AlN by PBE0 => theoretical minimum vertical gap between the valence and conduction bands 6.35 eV; vs measured: band gap = 6.2 eV (wurtzite, 298 K)
MnPt [P4/mmm, No. 123] by LAK (remark: in its own antiferromagnetic order) => magnetic moment 0.00 μB/atom
LaCoGe3 [I4mm] by hybrid DFT (HSE06) => length of lattice vector a 4.325 angstrom, unit-cell edge length c 9.788 angstrom; vs measured: a = 4.351, c = 9.872 Å (tetragonal BaNiSn3 type, 300 K, powder X-ray diffraction)
wolframite-type MnMoO4 by PBE+D3 (remark: D3 may have made this false) => formation energy -1.89 eV per atom; vs measured: MnMoO4 (C2/m): formation enthalpy = -1190 kJ/mol (298 K, thermochemical tables)
orthopyroxene-type MnGeO3 by r2SCAN0 => spin moment of manganese 4.25 μB; vs measured: ordered moment = 4.37 μB (orthorhombic, for Mn, 1.1 K, Mn I site)
monoclinic TlGaSe2 [C2/c] by DFT-PBEsol => formation energy -0.53 eV per atom
BaMnF4 [Cmc21, No. 36] by r2SCAN+U => spin moment of manganese 4.20 μB; vs measured: ordered moment = 4.8 μB (for Mn, neutron diffraction)
Cs2CO3 [P21/c, No. 14] by PBE0 => average volume per atom 22.0 A^3/atom; vs measured: volume = 21.21 Å³/atom (diffraction)